First-principles data

Ba2CaWO6 (space group I4/m), -1.5% biaxial strain in the (110) plane by r2SCAN meta-GGA -> computed smallest direct gap 3.370 eV; vs experiment: unstrained Ba2CaWO6 (I4/m): optical gap = 3.6 eV (at room temperature, from the onset of optical absorption)
NaBaZrBiO6 (space group F-43m), -1.2% biaxial strain in the (001) plane by HSE06@PBE -> computed smallest direct gap 3.073 eV
Pb2ZrSnO6 (space group P4mm) by DFT (PBE) -> computed smallest direct gap 2.517 eV
stannic oxide (SnO$_{2}$) (space group P4$_{2}$/nmc) by GW (G0W0 from PBE) -> computed smallest direct gap 2.169 eV; vs experiment: SnO2 (P42/mnm): band gap = 3.6 eV (n-type)
α-tungstic oxide (space group P4/nmm), ε_[001] = +0.75%, uniaxial by GW (G0W0 from PBE) -> computed smallest direct gap 1.147 eV; vs experiment: unstrained WO3 (P21/c): smallest direct gap = 3.5 eV (direct optical gap, photoelectrochemical)
GeSi$_{5}$ (space group C2/m), ε_[010] = -1%, uniaxial by HSE06 hybrid DFT -> computed smallest direct gap 1.310 eV
ordered Si$_{0.5}$Ge$_{0.5}$ (space group P3m1), ε_[0001] = -1%, uniaxial by HSE06 hybrid DFT -> computed smallest direct gap 1.480 eV
ordered W$_{0.5}$Mo$_{0.5}$S$_{1.5}$Se$_{0.5}$ (space group P3m1), (0001) biaxial strain, ε = -4.5% by HSE06@PBE -> computed smallest direct gap 2.103 eV
LiInPI (space group R3m) by HSE06@PBE -> computed smallest direct gap 1.689 eV
CaMg$_{2}$Bi$_{2}$ (space group P$\bar{3}$m1), ε_[1$\bar{1}$00] = -0.5%, uniaxial by GW (G0W0 from PBEsol) -> computed smallest direct gap 1.056 eV
ordered InSe$_{0.5}$S$_{0.5}$ (space group P$\bar{6}$m2), (0001) biaxial strain, ε = -0.75% by PBE0@PBE -> computed smallest direct gap 1.997 eV
GeSiN$_{2}$O (space group Cc), (001) plane strained biaxially by +1.5%, remaining dimensions unchanged by HSE06@PBE -> computed smallest direct gap 5.141 eV